Compound  Symmetry  Case  Functional  Calculated band gap [eV]  experiment
cubic CsBr (cesium bromide)  Fm$\bar{3}$m  on the lattice of CsCl  PBEsol  4.59  unstrained CsBr (Pm-3m): band gap 7.18 eV
rocksalt LaSb  -  -3% biaxial strain in the (001) plane  LDA  0.00  unstrained LaSb (NaCl type, Fm-3m): band gap 0 eV (a metal, no gap)
CsCl-type LuAu  -  -  LDA  0.00  band gap 0 eV (CsCl type, a metal, no gap)
orthorhombic ordered Ge$_{0.25}$Si$_{0.75}$  Fmm2  -1% uniaxial strain along [100]  HSE06  0.67  -
InBSbP  P3m1  -  HSE06  0.00  -
antifluorite Rb$_2$S  Fm$\bar{3}$m  -  HSE06  3.02  -
tetragonal Ti$_2$Mo$_2$CN  I$\bar{4}$m2  -  PBEsol  0.00  -
GaN (gallium nitride)  -  at 12 GPa  PBEsol  2.26  GaN (P63mc) at ambient pressure: band gap 3.39 eV (300 K)
AlBN2  Cm  +1% biaxial strain in the (001) plane  HSE06@PBE  4.25  -
cubic HgTe (mercury telluride)  F$\bar{4}$3m  at 2 GPa  HSE06  0.00  HgTe (zincblende, F-43m) at ambient pressure: band gap 0.0 eV (298 K, zero-gap, direct)
cubic Cs$_2$SiF$_6$  Fm$\bar{3}$m  -  HSE06@PBE  9.49  -
Sr3Ga3SiGe2H3  R3  -  LDA  0.28  -
trigonal ordered GaP$_{0.5}$As$_{0.5}$  P3m1  -  HSE03  1.50  GaP0.5As0.5 (alloy, F-43m): band gap 2.0 eV (300 K)
rocksalt ZnTe  -  -  PBEsol  0.00  ZnTe (F-43m): band gap 2.3 eV (300 K)
zinc-blende AlAs  F-43m  -0.75% biaxial strain in the (110) plane  HSE03  1.86  unstrained AlAs (F-43m): band gap 2.16 eV
tetragonal Al$_3$P$_2$As  I$\bar{4}$m2  on the lattice of Ga3P2As  r2SCAN  1.81  -